Experiment gives unstrained Cu (Fm-3m) a volume of 11.81 Å³/atom (diffraction). According to ADP (force field), hcp copper (+2.4% equibiaxial strain in (11-20)) has a volume of 12 Å³ per atom. According to r²SCAN+rVV10, rhombohedral Bi2InSbS6 (R3m, rhombohedral) has a hole mass (harmonic mean over directions) of 0.575 m_e. According to DFT-PBEsol, rhombohedral ordered ZnSe0.5Te0.5 (R3m, rhombohedral) (+1% [0001] uniaxial strain) has an energy relative to the unstrained cell of 0.624 meV/atom and a uniaxial stress, positive in tension of 0.875 GPa. At the MACE-MPA-0 (machine-learned potential) level, tetragonal NaCuO (I4/mmm, tetragonal) (+2% equibiaxial strain in (001)) shows an energy relative to the unstrained cell of 3.814 meV/atom and a mean in-plane stress, positive in tension of 1.840 GPa. According to DFT-PBE, trigonal In3AlGa2As6 (P31m, trigonal) has a lowest optical phonon at the zone centre (negative if imaginary) of 47.76 cm⁻¹. According to HSE06@PBE, rhombohedral InLiH2F2 (R3m, rhombohedral) (at a pressure of 8 GPa) has a calculated band gap of 3.2 eV. At the DFT-PBEsol level, cubic CeMg (Pm-3m, cubic) (+2.4% [001] uniaxial strain) shows a density of 5.133 g/cm³, a mean distance to the nearest neighbour of 3.258 Å, a shortest distance from Mg to its first shell of neighbours of 3.258 Å, a longest distance from Mg to its first shell of neighbours of 3.258 Å and a mean transverse strain of -1.041 %. According to DFT-PBEsol, tetragonal GdFe2Si2 (I4/mmm, tetragonal) has a calculated band gap of 0.0 eV. According to DFT (LDA), orthorhombic AlB3N4 (Pmm2, orthorhombic) (at a pressure of 2 GPa) has a volume of 9 Å³ per atom. At the PET-OMat-S (machine-learned potential) level, trigonal ordered In0.5Ga0.5Sb (P3m1, trigonal) shows a bulk modulus of 39 GPa. At the MACE-MPA-0 (machine-learned potential) level, trigonal HfGeSi2O8 (P3m1, trigonal) shows a volume of 21 Å³ per atom. At the r²SCAN+rVV10 level, orthorhombic HfZrTiN3 (Imm2, orthorhombic) (+0.8% [100] uniaxial strain) shows a density of states within about 0.2 eV of the Fermi level of 0.385 states/eV per atom.